DFT results

Compound & Symmetry & System & Functional & Remark & E_f [eV/atom] & expt. \\
\hline
tetragonal WMoGeSi3 & P4mm & - & PET-MAD-S 1.6 (machine-learned potential) & - & -0.27 & - \\
monoclinic Hf3TaS3Se5 & Pm & two-dimensional structure, number of layers: 1 & LDA & doubtful: it includes the strain energy of another functional's geometry & -1.26 & - \\
α-quartz SiO2 & P3_221 & - & vdW-DF & - & -2.69 & formation enthalpy = -910.6 kJ/mol (298.15 K, CODATA key value) \\
AlInGa6P2As6 & Cm & - & PBE+D3 & - & -0.38 & - \\
tetragonal TlGaSe2 & I4/mcm & - & r²SCAN & - & -0.68 & - \\
rhombohedral Ba2N & R-3m & - & LDA & - & -0.86 & - \\
rhombohedral Ti2PbBiO6 & R3 & - & rVV10 & - & -2.34 & - \\
monoclinic TiSnS4 & P2/m & two-dimensional structure, number of layers: 1 & PBE+D3(BJ) & - & -0.82 & - \\